Calculations on La2Zn2Sn (space group Immm) with HISS+SOC yield a calculated band gap Eg of 0.00 eV.

Calculations on SrMg2La (space group P4/mmm) with HSE06 yield a calculated band gap Eg of 0.00 eV.

Calculations on TiCu (space group Cmmm) with HISS yield a calculated band gap Eg of 0.00 eV.

With HISS, we obtain for GaSb (space group P42/mnm) a calculated band gap Eg of 0.88 eV. When GaSb (zincblende, F-43m) is measured, the band gap is 0.81 eV (4 K).

Calculations on CaPbS2 (space group C2/m) with GW (G0W0@r²SCAN) yield a calculated band gap Eg of 2.56 eV.

Calculations on YNiB2 (space group Amm2) (at a pressure of 6 GPa) with HSE06 yield a calculated band gap Eg of 0.00 eV.

Calculations on ordered BeSe0.75S0.25 (space group I4mm) with HSE06+D3 yield a calculated band gap Eg of 3.75 eV.

With PBEsol+DMFT, we obtain for Au3Pd2In (space group P-6m2) a calculated band gap Eg of 0.00 eV.

With HSE06, we obtain for Hf2ZrRh (space group P4/mmm) (uniaxial strain ε = -1.6% along [110]) a calculated band gap Eg of 0.00 eV.

Calculations on Al2BP2As (space group I-4m2) (biaxial ε∥ = -1.6%, (001) plane) with DSH yield a calculated band gap Eg of 1.54 eV.

With r²SCAN+rVV10, we obtain for Hg7Se5Te2 (space group R-3m) a calculated band gap Eg of 0.00 eV.

With PBEsol+DMFT, we obtain for MoN (space group P63/mmc) (at 6 GPa) a calculated band gap Eg of 0.00 eV. As measured, MoN (hexagonal, ordered, P63mc) at ambient pressure has a band gap of 0 eV (a metal, no gap).

With LDA, we obtain for BaAu2AgZn2 (space group C2/m) a calculated band gap Eg of 0.00 eV.

With HISS, we obtain for Ba2ZrSnO6 (space group Fm-3m) (at a pressure of 4.5 GPa) a calculated band gap Eg of 7.15 eV. When BaZr0.5Sn0.5O3 (alloy, Pm-3m) at ambient pressure is measured, the band gap is 4.2 eV (UV-vis diffuse reflectance at room temperature).

With r²SCAN, we obtain for ilmenite-type LiNbO3 (space group R-3) (-0.5% biaxial strain in the (0001) plane) a calculated band gap Eg of 4.43 eV. Measurements on unstrained LiNbO3 (R3c) find an optical gap of 3.8 eV (optical absorption).

Calculations on AlGaSnI6 (space group R3) (uniaxial strain ε = +1% along [1-100]) with HSE06+D3(BJ) yield a calculated band gap Eg of 2.75 eV.

With HSE06, we obtain for AuInS2 (space group R-3m) (uniaxial strain ε = +1% along [0001]) a calculated band gap Eg of 1.76 eV.

Calculations on CuInTe2 (space group I-42d) (shear strain of +3.6% between the [110] and [001] directions) with AK13 yield a calculated band gap Eg of 0.67 eV. Experimentally, unstrained CuInTe2 (chalcopyrite, I-42d) has a band gap of 0.95 eV (298 K).

With HSE06, we obtain for CsRbAgSb (space group Ama2) a calculated band gap Eg of 1.72 eV.

With DD-r²SCANH, we obtain for NaC (space group Immm) a calculated band gap Eg of 6.65 eV.

Calculations on Mg2AlGa3O8 (space group R-3m) with N12-SX yield a calculated band gap Eg of 5.70 eV.

Calculations on ordered Hf0.5Zr0.5Re2 (space group F-43m) with r²SCAN yield a calculated band gap Eg of 0.00 eV.

With LDA, we obtain for ordered MgS0.2Se0.8 (space group I4/mmm) (+1.5% biaxial strain parallel to (001), zero out-of-plane strain) a calculated band gap Eg of 1.68 eV.

Calculations on BeAl2Te4 (space group I-4) with DD-RSH-CAM yield a calculated band gap Eg of 2.63 eV.